At the HSE06 level, rock-salt indium phosphide in Fm-3m ((110)-plane biaxial strain: +0.5%) (remark: without LO-TO splitting) shows a highest phonon wavenumber at q = 0 (without LO–TO splitting) of 154 cm⁻¹. When unstrained InP (zincblende, F-43m) is measured, the highest zone-centre phonon is 308.2 cm⁻¹ (4.2 K, quoted from earlier work).
At the PBEsol level, KRhF6 in R-3 (at 10 GPa) (remark: without LO-TO splitting) shows a highest phonon wavenumber at q = 0 (without LO–TO splitting) of 661 cm⁻¹.
At the r2SCAN level, Cr2Ta2C3 in C2/m (+1% biaxial strain in the (010) plane) (remark: without LO-TO splitting) shows a highest phonon wavenumber at q = 0 (without LO–TO splitting) of 735 cm⁻¹.
According to PET-OMat-S (machine-learned potential), Sr2ZnCd3Al2Si2 in C2 (remark: without LO-TO splitting) has a highest phonon wavenumber at q = 0 (without LO–TO splitting) of 370 cm⁻¹.
According to SevenNet-0 (machine-learned potential), BaLaTe2 in R-3m ((0001)-plane biaxial strain: +2%) (remark: without LO-TO splitting) has a highest phonon wavenumber at q = 0 (without LO–TO splitting) of 96 cm⁻¹.
According to PBEsol, Ni8Al3C in P422 (remark: without LO-TO splitting) has a highest phonon wavenumber at q = 0 (without LO–TO splitting) of 537 cm⁻¹.
According to r2SCAN, BaB2ZrO6 in R-3 (remark: without LO-TO splitting) has a highest phonon wavenumber at q = 0 (without LO–TO splitting) of 1254 cm⁻¹.
At the PBEsol level, RbK4AuAs2 in R-3m (remark: without LO-TO splitting) shows a highest phonon wavenumber at q = 0 (without LO–TO splitting) of 196 cm⁻¹.